According to HSE06+D3, orthorhombic C₆H₁₈AlCl₃N₂ [#62] (+2% uniaxial strain along [100]) has a V/N of 10.0 A^3/atom. Experimentally, unstrained C6H18AlCl3N2 (Pnma) has a volume of 10.38 Å³/atom (203 K, diffraction).
According to PBEsol, orthorhombic TaPt₆Pb intermetallic [#38] has a mean density of states in a window of roughly ±0.4 eV centred on E_F of 0.525 states/eV per atom.
According to HSE06, trigonal Zn₂Mg₂SSe₃ [#156] has a volumetric mass density of 3.914 g/cm^3, an average nearest-neighbor distance ⟨d_NN⟩ of 2.449 Å, an a of 4.070 Å, a lattice constant c of 13.26 Å and a d_avg (Zn site to first-shell neighbours) of 2.465 Å.
According to PET-MAD-S 1.6 (machine-learned potential), tetragonal Zr₂Sn intermetallic [#139] has a shear modulus (VRH average) of 48.22 GPa, a polycrystalline Young's modulus (Hill) of 123.7 GPa, a total energy with respect to the I4/mcm structure of -64.98 meV/atom, a Hill-averaged Poisson ratio of 0.282, a longitudinal wave velocity of the polycrystalline aggregate of 4.696 km s⁻¹ and a v_t (polycrystal) of 2.586 km s⁻¹.
At the r2SCAN level, wurtzite indium antimonide [#186] shows a V/N of 35.2 A^3/atom. Experimentally, InSb (F-43m) has a volume of 33.98 Å³/atom (diffraction).
According to MACE-MPA-0 (machine-learned potential), cubic AgBaCoH₆ (silver barium cobalt hydride) [#216] has a lowest ω_opt(Γ) (< 0 if imaginary) of -412.9 cm⁻¹.
At the r2SCAN level, La2NiVO6 [R-3] (at 3 GPa) shows an a of 5.516 Å, a lattice constant c of 13.23 Å, a volumetric mass density of 6.910 g/cm^3, an average nearest-neighbor distance ⟨d_NN⟩ of 2.023 Å, a minimum first-shell distance around O of 1.915 Å and a first-shell O bond distance (max.) of 2.024 Å.
According to M11, tetragonal Ag₂CdSnTe₄ (silver cadmium tin telluride) [#121] (+1% uniaxial strain along [001]) has a calculated direct band gap of 4.507 eV and a median energy of optical excitations of 8.506 eV.
At the rev-vdW-DF2 level, monoclinic HfZrS₃Se [#6] shows a B_0 of 36 GPa.
According to MACE-MPA-0 (machine-learned potential), cubic KPbTa₂O₆ (potassium lead tantalum oxide) [#225] has a B_0 of 168 GPa.
At the rVV10 level, orthorhombic C₄H₆I₂N₂Zn [#63] (at 4 GPa) shows a conduction-band effective mass of 1.33 m_0.
According to BEEF-vdW, orthorhombic UCo₂Ni₂Pb intermetallic [#44] has a magnetic moment per atom of 0.00 μ_B/atom.